CuGaS2 [P3m1, no. 156] (-3% biaxial strain in the (0001) plane, other dimensions held) was studied in PBE (remark: doubtful), where its electronic density of states near the Fermi level (within about 0.2 eV) equals 0.075 states/eV per atom.

TiAl [P-6m2, no. 187] was studied in SCAN, where its volume per atom equals 16.5 Å3/atom.

AgTaO3 [R-3c, no. 167] was studied in vdW-DF (remark: doubtful), where its harmonic mean of the directional hole effective masses equals 2.503 m_e.

Within rigid-ion Morse (force field), cubic CaSnO3 is found to have a volume per atom of 12.9 Å3/atom. As measured, it has a volume of 10.97 Å³/atom (diffraction).

ZrS3 [P21/m] (+2% biaxial strain in the (001) plane, other dimensions held) was studied in LDA, where its strain energy per atom equals 8.035 meV atom⁻¹ and its average of the two in-plane principal stresses (tension taken as positive) equals 3.138 GPa.

Within PBE, an atomically thin sheet of SnPtS4 (+0.5% biaxial strain in its plane) is found to have a mean distance to the closest neighbouring atom of 2.443 Å, a thickness t measured between outermost atomic centres of 2.795 Å, a minimum distance from S to its nearest neighbors of 2.411 Å and a maximum first-shell S–neighbour separation r_max of 2.592 Å.

Within PBE, FeCo3B2 [Fmm2, no. 42] is found to have a mass per unit volume of 7.996 g/cm^3, a mean distance to the closest neighbouring atom of 2.128 Å, a lattice parameter a of 4.221 Å, a lattice constant b of 7.135 Å, a c of 7.013 Å and a mean bond length between the Co site and its 15 nearest neighbours of 2.471 Å.

Cd3HgSe4 [P3m1] was studied in r²SCAN, where its softest optical mode frequency at q = 0 (negative if unstable) equals 21.11 cm^-1.

Within rSCAN, YScO3 [P3m1, no. 156] is found to have an electron effective mass m* of 0.98 m_e.

Within PBE+D3(BJ), RbNaO8Br2 [R3m, no. 160] (remark: doubtful) is found to have a harmonic mean of the directional hole effective masses of 3.111 m_e.

Within PBEsol, ZnPbSSe [R3m, no. 160] is found to have a softest optical mode frequency at q = 0 (negative if unstable) of 61.47 cm^-1.

Within PBE, an atomically thin sheet of MoSSe (remark: doubtful) is found to have an ionization potential (IP) of 6.03 eV.